1. zinc-blende indium monophosphide(110) slab [No. 216], thickness t = 16.6 Å: PBEsol electron affinity 4.22 eV [expt.: electron affinity 4.4 eV ((110) face, derived from the photoelectric threshold)]
2. ordered InSe0.5S0.5, ultrathin sheet: PBE0@PBE (remark: doubtful) electron affinity 3.86 eV
3. ordered Ga0.5Al0.5P(11-20) slab [No. 160], thickness t = 3.9 Å: HSE06@PBE electron affinity 3.46 eV
4. Sb2SSeTe, ultrathin sheet: PBEsol (remark: doubtful) electron affinity 4.50 eV